Crystal; Symmetry; Case; lab value; Theory; HSE06 Weiss constant from a fit to ordered spin states [K]
defect chalcopyrite Ga2MnSe4; -; transition: Néel; Curie-Weiss temperature -23 K (give or take 2, by magnetic susceptibility, on a powder); HSE06 fit to orders; -24
Al2O5V; Cmcm; transition: either; -; HSE06 fit to orders; 12